Calculated properties

Crystal  Space group  Case  measured  Functional  Remark  ω_max(Γ) [cm-1]
Lu2PdAg  P4/mmm  at the lattice parameters of Y2PdAg  -  r2SCAN  without LO-TO splitting  114
AgIn2NiBiSb  C2  at 2 GPa  -  PBEsol  without LO-TO splitting  174
CaPdGa2Si  Imm2  -  -  PET-OMat-S (machine-learned potential)  without LO-TO splitting  333
Ba4CaTe5  R-3m  -  -  optB88-vdW  without LO-TO splitting  186
Sr2NbO4  I4/mmm  -  -  MACE-MPA-0 (machine-learned potential)  without LO-TO splitting  556
In2H2I3Br  Fmm2  -  -  PET-OMat-S (machine-learned potential)  without LO-TO splitting  1352
delafossite AgInO2  R-3m  -1.2% uniaxial strain along [1-100]  unstrained AgInO2 (3-layer polytype, R-3m): highest zone-centre phonon 614 cm⁻¹ (powder, Raman)  HSE06  without LO-TO splitting  619
Ba3In2O6  I4/mmm  -  -  r2SCAN  without LO-TO splitting  567
YScCTe  P-3m1  -  -  PET-MAD-S 1.6 (machine-learned potential)  without LO-TO splitting  489
MgY2Rh2  Immm  at a pressure of 1.5 GPa  -  HSE06  without LO-TO splitting  329
Hg8S7Se  P3m1  -  -  Stillinger-Weber (force field)  without LO-TO splitting  347
SiGe  P6_3mc  -  Si0.5Ge0.5 (diamond-type random alloy, Fd-3m): highest zone-centre phonon 490 cm⁻¹ (film, 300 K, Raman scattering)  PBEsol  without LO-TO splitting  406